DFT results

Task: estimate the r2SCAN meta-GGA result for WFe2 (P63/mmc).
Answer: maximum local magnetic moment 2.66 μ_B, net magnetization 1.56 T, unsigned degree of spin polarisation at E<sub>F</sub> 10 % and energy gain of the FM state over the most stable alternative spin configuration 43 meV per magnetic atom

Q: What does r2SCAN meta-GGA give for orthorhombic NaFe<sub>6</sub>Ge<sub>6</sub> (Immm)?
A: The maximum local magnetic moment is 2.44 μ_B, the net magnetization is 0.00 T, the unsigned degree of spin polarisation at E<sub>F</sub> is 0.00 % and the energy gain of the FM state over the most stable alternative spin configuration is -33 meV per magnetic atom.

When SrLaFeO4 (K2NiF4 type, I4/mmm) is measured, the ordered moment is 4.96 μB (single crystal, for Fe).
Task: estimate the r²SCAN+U result for tetragonal SrLaFeO<sub>4</sub> (I4mm).
Answer: maximum local magnetic moment 3.86 μ_B, net magnetization 0.00 T and energy gain of the FM state over the most stable alternative spin configuration -228 meV per magnetic atom

Q: What does HSE06 hybrid DFT give for monoclinic HfVO<sub>4</sub> (P2/c) (remark: the magnetic order is undecided)?
A: The maximum local magnetic moment is 0.77 μ_B, the net magnetization is 0.00 T and the energy gain of the FM state over the most stable alternative spin configuration is -1 meV per magnetic atom.

Q: What does r2SCAN meta-GGA give for Y2Fe2Cl (P63/mmc) (remark: the magnetic order is undecided)?
A: The maximum local magnetic moment is 1.58 μ_B, the net magnetization is 0.21 T, the unsigned degree of spin polarisation at E<sub>F</sub> is 6 % and the energy gain of the FM state over the most stable alternative spin configuration is 1 meV per magnetic atom.

Task: estimate the r²SCAN+U result for Fe15O16 (P-1) (remark: the magnetic order is undecided).
Answer: maximum local magnetic moment 3.97 μ_B, net magnetization 0.22 T and energy gain of the FM state over the most stable alternative spin configuration -50 meV per magnetic atom

Task: estimate the r2SCAN meta-GGA result for tetragonal Mn<sub>2</sub>CoSi (I-4m2).
Answer: maximum local magnetic moment 3.10 μ_B, net magnetization 0.25 T, unsigned degree of spin polarisation at E<sub>F</sub> 70 % and energy gain of the FM state over the most stable alternative spin configuration -163 meV per magnetic atom

As measured, NdTiGe (P4/nmm) has an ordered moment of 2.48 μB (for Nd, at 2 K, by neutron diffraction, on a powder).
Task: estimate the r2SCAN meta-GGA result for tetragonal NdTiGe (P4/nmm) (remark: 4f moments left out; the magnetic order is undecided).
Answer: maximum local magnetic moment 0.79 μ_B, net magnetization 0.28 T, unsigned degree of spin polarisation at E<sub>F</sub> 21 % and energy gain of the FM state over the most stable alternative spin configuration 0.0 meV per magnetic atom

Task: estimate the r2SCAN meta-GGA result for tetragonal Ba<sub>2</sub>MnO<sub>4</sub> (I4/mmm).
Answer: maximum local magnetic moment 2.48 μ_B, net magnetization 0.00 T and energy gain of the FM state over the most stable alternative spin configuration -40 meV per magnetic atom

Q: What does r2SCAN meta-GGA give for rhombohedral Mn<sub>3</sub>CoGe<sub>4</sub> (R3)?
A: The maximum local magnetic moment is 2.88 μ_B, the net magnetization is 0.90 T, the unsigned degree of spin polarisation at E<sub>F</sub> is 8 % and the energy gain of the FM state over the most stable alternative spin configuration is 18 meV per magnetic atom.

Q: What does r2SCAN meta-GGA give for monoclinic SrFe<sub>2</sub>Ge<sub>2</sub> (C2/m)?
A: The maximum local magnetic moment is 2.77 μ_B, the net magnetization is 0.00 T, the unsigned degree of spin polarisation at E<sub>F</sub> is 0.00 % and the energy gain of the FM state over the most stable alternative spin configuration is -56 meV per magnetic atom.

Q: What does r2SCAN meta-GGA give for orthorhombic CdZnMnTe<sub>3</sub> (Imm2)?
A: The maximum local magnetic moment is 4.35 μ_B, the net magnetization is 0.00 T and the energy gain of the FM state over the most stable alternative spin configuration is -57 meV per magnetic atom.

Q: What does HSE06 hybrid DFT give for trigonal Mn<sub>3</sub>Se<sub>2</sub>S<sub>4</sub> (P3m1) (remark: the magnetic order is undecided)?
A: The maximum local magnetic moment is 3.42 μ_B, the net magnetization is 0.51 T and the energy gain of the FM state over the most stable alternative spin configuration is 0.0 meV per magnetic atom.

Q: What does r2SCAN meta-GGA give for triclinic FeMo<sub>3</sub>S<sub>4</sub> (P-1)?
A: The maximum local magnetic moment is 3.28 μ_B, the net magnetization is 0.00 T and the energy gain of the FM state over the most stable alternative spin configuration is -24 meV per magnetic atom.

Q: What does r2SCAN meta-GGA give for rhombohedral Mn<sub>5</sub>Ni<sub>8</sub>Sn<sub>3</sub> (R-3m)?
A: The maximum local magnetic moment is 3.82 μ_B, the net magnetization is 1.25 T, the unsigned degree of spin polarisation at E<sub>F</sub> is 34 % and the energy gain of the FM state over the most stable alternative spin configuration is 10 meV per magnetic atom.

Q: What does r2SCAN meta-GGA give for layered perovskite Sr2RuO4 (I4/mmm) (remark: the magnetic order is undecided)?
A: The maximum local magnetic moment is 1.09 μ_B, the net magnetization is 0.24 T, the unsigned degree of spin polarisation at E<sub>F</sub> is 99 % and the energy gain of the FM state over the most stable alternative spin configuration is 2 meV per magnetic atom.

Q: What does r²SCAN+U give for monoclinic SrCaCu(PO<sub>4</sub>)<sub>2</sub> (Cm)?
A: The maximum local magnetic moment is 0.72 μ_B, the net magnetization is 0.00 T and the energy gain of the FM state over the most stable alternative spin configuration is -11 meV per magnetic atom.

Task: estimate the r2SCAN meta-GGA result for YMn2GeSi (No. 107).
Answer: maximum local magnetic moment 3.36 μ_B, net magnetization 0.00 T, unsigned degree of spin polarisation at E<sub>F</sub> 0.00 % and energy gain of the FM state over the most stable alternative spin configuration -44 meV per magnetic atom

As measured, Sr2YOsO6 (P21/c) has an ordered moment of 1.91 μB (for Os, by neutron diffraction).
Q: What does r2SCAN meta-GGA give for tetragonal Sr<sub>2</sub>YOsO<sub>6</sub> (P4/mnc)?
A: The maximum local magnetic moment is 1.36 μ_B, the net magnetization is 0.00 T and the energy gain of the FM state over the most stable alternative spin configuration is -68 meV per magnetic atom.

Q: What does r²SCAN+U give for monoclinic V<sub>12</sub>O<sub>29</sub> (C2/m) (remark: the magnetic order is undecided)?
A: The maximum local magnetic moment is 0.40 μ_B, the net magnetization is 0.05 T, the unsigned degree of spin polarisation at E<sub>F</sub> is 99 % and the energy gain of the FM state over the most stable alternative spin configuration is 0.0 meV per magnetic atom.

Task: estimate the r2SCAN meta-GGA result for Ti3Ge2 (P4/mbm) (remark: the magnetic order is undecided).
Answer: maximum local magnetic moment 0.40 μ_B, net magnetization 0.00 T, unsigned degree of spin polarisation at E<sub>F</sub> 0.00 % and energy gain of the FM state over the most stable alternative spin configuration -5 meV per magnetic atom

Q: What does r2SCAN meta-GGA give for cubic FeIr<sub>3</sub> (Pm-3m)?
A: The maximum local magnetic moment is 3.21 μ_B, the net magnetization is 0.00 T, the unsigned degree of spin polarisation at E<sub>F</sub> is 0.00 % and the energy gain of the FM state over the most stable alternative spin configuration is -53 meV per magnetic atom.

Q: What does r2SCAN meta-GGA give for Mn6FeZnN2 (P4/mmm) (remark: the magnetic order is undecided)?
A: The maximum local magnetic moment is 3.91 μ_B, the net magnetization is 0.00 T, the unsigned degree of spin polarisation at E<sub>F</sub> is 0.00 % and the energy gain of the FM state over the most stable alternative spin configuration is -64 meV per magnetic atom.

Task: estimate the r2SCAN meta-GGA result for cubic CeNiSb (F-43m) (remark: the magnetic order is undecided).
Answer: maximum local magnetic moment 0.88 μ_B, net magnetization 0.16 T and energy gain of the FM state over the most stable alternative spin configuration 3 meV per magnetic atom

Task: estimate the r²SCAN+U result for triclinic Fe<sub>7</sub>(AsO<sub>4</sub>)<sub>6</sub> (P-1).
Answer: maximum local magnetic moment 3.95 μ_B, net magnetization 0.00 T and energy gain of the FM state over the most stable alternative spin configuration -22 meV per magnetic atom

Q: What does r²SCAN+U give for orthorhombic MnFe<sub>3</sub>O<sub>5</sub> (Cmcm) (remark: the magnetic order is undecided)?
A: The maximum local magnetic moment is 4.15 μ_B, the net magnetization is 0.00 T and the energy gain of the FM state over the most stable alternative spin configuration is -111 meV per magnetic atom.

Task: estimate the r2SCAN meta-GGA result for tetragonal Sr<sub>2</sub>NiIrO<sub>6</sub> (I4/m).
Answer: maximum local magnetic moment 1.70 μ_B, net magnetization 0.00 T and energy gain of the FM state over the most stable alternative spin configuration -9 meV per magnetic atom

Task: estimate the r²SCAN+U result for monoclinic YCoW<sub>2</sub>O<sub>8</sub> (P2) (remark: the magnetic order is undecided).
Answer: maximum local magnetic moment 2.57 μ_B, net magnetization 0.00 T and energy gain of the FM state over the most stable alternative spin configuration -44 meV per magnetic atom

In the lab, Co2FeSn (Fm-3m) shows a saturation moment per atom of 1.295 μB (film, 5 K, magnetometry).
Q: What does r2SCAN meta-GGA give for Heusler Co2FeSn (Fm-3m)?
A: The maximum local magnetic moment is 3.19 μ_B, the net magnetization is 1.32 T, the unsigned degree of spin polarisation at E<sub>F</sub> is 100 % and the energy gain of the FM state over the most stable alternative spin configuration is 153 meV per magnetic atom.

Q: What does r²SCAN+U give for monoclinic Na<sub>2</sub>Ni<sub>3</sub>(PO<sub>4</sub>)<sub>2</sub>(OH)<sub>2</sub> (C2/m)?
A: The maximum local magnetic moment is 1.69 μ_B, the net magnetization is 0.00 T and the energy gain of the FM state over the most stable alternative spin configuration is -3 meV per magnetic atom.

Q: What does r²SCAN+U give for In2V2O7 (Fd-3m)?
A: The maximum local magnetic moment is 0.82 μ_B, the net magnetization is 0.20 T and the energy gain of the FM state over the most stable alternative spin configuration is 3 meV per magnetic atom.

Task: estimate the r²SCAN+U result for orthorhombic GdVO<sub>3</sub> (Pnma).
Answer: maximum local magnetic moment 6.84 μ_B, net magnetization 1.01 T and energy gain of the FM state over the most stable alternative spin configuration -17 meV per magnetic atom